Formula	Space group	System	Method	Remark	Result	experiment
Zr5Pt2In4	Cmmm	(101) surface	r2SCAN	-	E_vac − E_F 4.18 eV	-
Mg7Be16N15	C2/m, No. 12	V_{N}^{×}, N-rich	r2SCAN	-	formation energy E_f 2.23 eV	-
LuHfTaN4	Cmc2_1, No. 36	-	r2SCAN	-	net magnetic moment μ 0.00 μB per atom	-
Al2PBr3	I-42d, No. 122	-	HSE06	-	calculated E_g^dir 3.88 eV	-
GaMoO3	R-3	-	r²SCAN+U	-	net magnetic moment μ 0.00 μB per atom	-
Sr31Mg16Sb32	Cm, No. 8	-	r2SCAN	-	net magnetic moment μ 0.00 μB per atom	-
WMoO6	P2_1/c, No. 14	-	r²SCAN+U	-	formation enthalpy -2.05 eV per atom	-
BiCu2SbS4	Cm, No. 8	-	r²SCAN+rVV10	-	formation enthalpy -0.32 eV per atom	-
molybdenum(III) oxide	R-3c, No. 167	-	r²SCAN+U	-	average volume per atom 12.0 Å³/atom	-
Sc3Zr4Hg4B12	P-3m1, No. 164	-	r2SCAN	-	calculated bandgap 0.00 eV	-
strontium metasilicate	Cmcm, No. 63	temperature: 1000, phases: crystal	r²SCAN+rVV10	-	V_cryst (AIMD, 1000 K) 15.25 Å³/atom	-
BaPd	P6_3/mmc, No. 194	(10-10) face	r2SCAN	-	E_vac − E_F 1.85 eV	-
Sm4IrTl	F-43m, No. 216	-	r2SCAN	4f levels left out	calculated bandgap 0.00 eV	-
Fe2AlB2	P2/m, No. 10	-	r2SCAN	-	average volume per atom 8.9 Å³/atom	Fe2AlB2 (Cmmm): volume 9.28 Å³/atom (diffraction)
Li2CaMgAl2N4	P-1, No. 2	-	r2SCAN	-	shear modulus G 76 GPa; E-modulus 187 GPa	-
Be2Si2C3	I-4m2, No. 119	-	r2SCAN	-	electron density-of-states effective mass 0.53 m0; hole DOS mass 2.80 m0; smallest splitting between the lowest and next conduction bands near the conduction band minimum 2.00 eV; electron effective mass in the lightest direction 0.29 m0; largest principal value of the conduction-band effective mass tensor 0.33 m0; splitting between the spin-up and spin-down conduction band minima 0.00 eV	-
Ti2Nb2Al4Si2C9	P-3m1, No. 164	-	r2SCAN	-	ρ 4.46 g/cm^3; energy relative to the most stable decomposition products 71 meV per atom; E_coh per atom 6.45 eV per atom; density of states at the Fermi level 0.19 per eV per atom	-
Sc5Ir4Ga	P4/m, No. 83	(130) face	r2SCAN	-	E_vac − E_F 3.95 eV	-
Ag3PaO4	C2/m, No. 12	-	r2SCAN	-	formation enthalpy -1.65 eV per atom	-
Ta7Rh23Pt10	P-6m2	-	PBEsol	-	average volume per atom 14.4 Å³/atom	-
CoNi9	Cmc21	-	r2SCAN	-	average volume per atom 10.6 Å³/atom	-
BaCa2N2	P-3m1, No. 164	-	HSE06	-	calculated E_g^dir 2.07 eV	-
Mn3CoSi6	P-4c2	-	r2SCAN	-	ρ 5.39 g/cm^3; energy relative to the most stable decomposition products 155 meV per atom; E_coh per atom 4.40 eV per atom; density of states at the Fermi level 0.36 per eV per atom	-
Zr2Re7N14	Amm2	neutral N vacancy	r2SCAN	-	change in net magnetic moment per vacancy 0.00 μ_B	-
RbCdAs	P4/nmm, No. 129	-	r2SCAN	-	ρ 5.10 g/cm^3; energy relative to the most stable decomposition products -82 meV per atom; E_coh per atom 2.10 eV per atom	-
Ca4Ir3	I-43d, No. 220	-	r2SCAN	the magnetic order is undecided	maximum local moment m_max 0.39 μ_B; magnetization 0.07 T; magnitude of the spin polarisation P at the Fermi energy 100 %	-
CsTaW3Se2S6	P63/mmc	-	HSE06	-	calculated bandgap 1.94 eV	-
orthorhombic Fe3B	Pnma	(110) surface	r2SCAN	-	surface energy 2.65 J m-2	-
Y8Ru3Pt21	Fm-3m, No. 225	-	r2SCAN	the magnetic order is undecided	maximum local moment m_max 0.40 μ_B; magnetization 0.03 T; magnitude of the spin polarisation P at the Fermi energy 5 %; energetic preference for ferromagnetism over the lowest-lying alternative ordering 0.0 meV per magnetic atom	-
V3Co2B4	Immm, No. 71	-	r2SCAN	-	K_0 267 GPa	-
WSb2O6	P21	-	r²SCANh	-	calculated bandgap 2.72 eV	WSb2O6 (P-1): band gap 2.38 eV (nanostructure, UV-vis absorption edge of a suspension)
Cu3MgCdIn3Si4S16	Pc, No. 7	-	r2SCAN	-	net magnetic moment μ 0.00 μB per atom	-